{"compound": "CaFe2BiO6", "space_group": "R3, No. 146", "system": "ferromagnetic", "method": "r2SCAN", "net magnetization [μB per atom]": 0.90}
{"compound": "PbHfS3", "space_group": "Pm-3m", "method": "AM05", "computed Eg (direct) [eV]": 0.884}
{"compound": "YFeB", "space_group": "P4/nmm, No. 129", "system": "(001) plane strained biaxially by +3%, remaining dimensions unchanged", "method": "PBEsol", "remark": "doubtful", "highest spin moment of any atom [Bohr magnetons]": 0.000, "average in-plane stress (σxx + σyy)/2 (tensile > 0) [GPa]": 4.061, "spin polarisation of the electronic states near the Fermi level [%]": -19.87}
{"compound": "Ti3Si5C8", "space_group": "P3m1, No. 156", "system": "+2% (11-20) biaxial strain", "method": "TASK", "computed band gap [eV]": 1.15}
{"compound": "Sn3STe5", "space_group": "P3m1, No. 156", "method": "rev-vdW-DF2", "electronic density of states near the Fermi level (within about 0.2 eV) [states/eV per atom]": 0.581}
{"compound": "NiCr2TiSe6", "space_group": "R3, No. 146", "method": "MS0", "remark": "doubtful: it includes the strain energy of another functional's geometry", "formation energy from the elements [eV per atom]": -0.76}
{"compound": "MgCdS2", "space_group": "P3m1, No. 156", "system": "+1% (10-10) biaxial strain", "method": "B3PW91", "computed band gap [eV]": 3.28}
{"compound": "orthorhombic AgCNS", "system": "+2% strain applied along the [001] axis", "method": "PBEsol", "CBM effective mass [mₑ]": 0.63}
{"compound": "Mo3S2Te4", "space_group": "P3m1, No. 156", "system": "4.5 GPa", "method": "r²SCAN+D3(BJ)", "a-axis length [angstrom]": 3.343, "length of lattice vector c [angstrom]": 19.94, "density [g/cm³]": 7.421, "average nearest-neighbor distance [angstrom]": 2.598}
{"compound": "CdI3", "space_group": "C2, No. 5", "system": "+0.8% (100) biaxial strain", "method": "PET-MAD-S 1.6 (machine-learned potential)", "E_strain [meV atom⁻¹]": 0.232, "average in-plane stress (σxx + σyy)/2 (tensile > 0) [GPa]": 0.103}
{"compound": "Sc3Hf2TaCo6", "space_group": "Cmmm, No. 65", "system": "constrained to the Sc3Hf2TaIr6 lattice", "method": "optB88-vdW", "electronic density of states near the Fermi level (within about 0.4 eV) [states/eV per atom]": 0.946, "spin polarisation of the electronic states near the Fermi level [%]": 4.31, "highest spin moment of any atom [Bohr magnetons]": 0.409}
{"compound": "Sn2STe", "space_group": "P4/mmm", "method": "r2SCAN", "computed band gap [eV]": 0.00}
{"compound": "LiSc2BiO6", "space_group": "R3, No. 146", "system": "(0001) plane strained biaxially by -2.25%, remaining dimensions unchanged", "method": "HSE06", "CBM effective mass [mₑ]": 0.76}
{"compound": "Ag3SO4F", "space_group": "P-43m, No. 215", "system": "-1.2% (001) biaxial strain", "method": "PBEsol", "CBM effective mass [mₑ]": 0.41}
{"compound": "Cs2LiRhF6", "space_group": "Fm-3m, No. 225", "method": "HSE06", "volume per atom [Å^3/atom]": 16.0}
{"compound": "Mn2PtPdNi2", "space_group": "P4/mmm", "system": "at 4 GPa", "method": "HSE06", "computed band gap [eV]": 0.00}
{"compound": "montroydite (HgO)", "method": "rev-vdW-DF2", "CBM effective mass [mₑ]": 1.10}
{"compound": "Na2SeO4", "space_group": "Cmcm", "system": "+1.5% uniaxial strain along [010], other dimensions held", "method": "PET-OMat-S (machine-learned potential)", "E_strain [meV atom⁻¹]": 0.722, "stress along the uniaxial loading direction (positive for tension) [GPa]": 1.022}
{"compound": "RaMoF6", "space_group": "R-3m, No. 166", "system": "+2% (11-20) biaxial strain", "method": "mBJ", "computed band gap [eV]": 1.99}
{"compound": "rock-salt InAs", "space_group": "Fm-3m", "system": "at 3 GPa", "method": "GFN1-xTB (tight binding)", "volume per atom [Å^3/atom]": 18.9, "expt.": "InAs (F-43m) at ambient pressure: volume 27.79 Å³/atom (diffraction)"}
{"compound": "Nb3WFe2", "space_group": "P4/mmm, No. 123", "system": "opposite spins on successive (100) layers", "method": "vdW-DF-cx", "electronic density of states near the Fermi level (within about 0.4 eV) [states/eV per atom]": 0.954, "highest spin moment of any atom [Bohr magnetons]": 1.135}
{"compound": "Mo2FeB2", "space_group": "P4/mbm, No. 127", "system": "+0.8% (110) biaxial strain", "method": "r2SCAN", "volume per atom [Å^3/atom]": 10.6, "expt.": "unstrained Mo2FeB2 (P4/mbm): volume 10.60 Å³/atom (diffraction)"}
{"compound": "ZrPt6Ag", "space_group": "P4/mmm", "system": "+1.2% biaxial strain in the (001) plane", "method": "PET-OMat-S (machine-learned potential)", "volume per atom [Å^3/atom]": 16.4}
{"compound": "KAg2PCl6", "space_group": "R3", "system": "+2% biaxial strain in the (0001) plane", "method": "HSE06", "computed band gap [eV]": 3.92}
{"compound": "PbGeSeO6", "space_group": "P312, No. 149", "method": "HSE06", "CBM effective mass [mₑ]": 0.41}
{"compound": "Y3ZrAs4", "space_group": "Cmmm, No. 65", "method": "r2SCAN", "volume per atom [Å^3/atom]": 23.4}
{"compound": "Sr3Ni", "space_group": "P6322", "method": "PBEsol", "remark": "doubtful: the average over energy may be far from the value at the Fermi level itself, and can even change the other way", "electronic density of states near the Fermi level (within about 0.2 eV) [states/eV per atom]": 0.499}
{"compound": "LiCo2SbSe4", "space_group": "I-42m, No. 121", "system": "-1.5% (001) biaxial strain", "method": "PBEsol", "volume per atom [Å^3/atom]": 21.5}
{"compound": "HfZrS2", "space_group": "Pmma", "method": "SevenNet-l3i5 (machine-learned potential)", "formation energy from the elements [eV per atom]": -1.47}
{"compound": "Fe7Sn", "space_group": "I4/mmm", "system": "-2% uniaxial strain along [001]", "method": "r2SCAN", "computed band gap [eV]": 0.00}
{"compound": "Ca2IrGaO6", "space_group": "C2/m, No. 12", "system": "(010) plane strained biaxially by +1.5%, remaining dimensions unchanged", "method": "MACE-MPA-0 (machine-learned potential)", "E_strain [meV atom⁻¹]": 5.627, "average in-plane stress (σxx + σyy)/2 (tensile > 0) [GPa]": 4.958}
{"compound": "Lu2Sc6SbAs7", "space_group": "Imm2, No. 44", "method": "SevenNet-l3i5 (machine-learned potential)", "formation energy from the elements [eV per atom]": -1.32}